Calculated properties

## VReSe2S2, sheet, -0.5% uniaxial strain in its plane, at right angles to a shortest lattice vector
PBE results
E(ε) − E(0): 0.287 meV/atom
uniaxial stress as force per unit width (positive for tension): -0.551 N/m

## Cs2VGe3O9 [P6_3/m]
PBE+U results
lattice constant a: 7.293 Å
cell length c: 10.48 Å

## LaTaO4 [I-4m2]
MACE-MPA-0 (machine-learned potential) results
cell volume per atom: 16.4 Å3/atom
measured: LaTaO4 (Cmc21): volume 13.63 Å³/atom (diffraction)

## IrCo3 [Cmc21], +0.8% biaxial strain in the (001) plane
PBE results
electronic DOS in a window of about ±0.2 eV centered on the Fermi energy: 1.118 states/eV per atom
spin polarisation in the vicinity of the Fermi level: -24.78 %
largest on-site spin moment: 1.760 Bohr magnetons
E(ε) − E(0): 1.771 meV/atom
average in-plane stress (tensile positive): 3.366 GPa

## PbSO4 [Pmn21]
PW91 results
computed direct gap Eg,dir: 4.254 eV

## HgZn3S2Te2 [P3m1], (0001)-plane biaxial strain: -1%
PBEsol results
lattice constant a: 4.053 Å
cell length c: 13.82 Å
volumetric mass density: 6.046 g/cm3
average nearest-neighbor distance: 2.448 Å
minimum first-shell distance around Hg: 2.491 Å
d_max from Hg to its first coordination shell: 2.747 Å

## La2Ag4PbGa [R-3m]
r2SCAN+rVV10 results
remark: doubtful: it includes the strain energy of another functional's geometry
formation energy per atom: -0.32 eV per atom

## cubic perovskite potassium zinc fluoride, -2.4% strain along the [001] axis, no transverse cell relaxation
AM05 results
computed Eg: 3.63 eV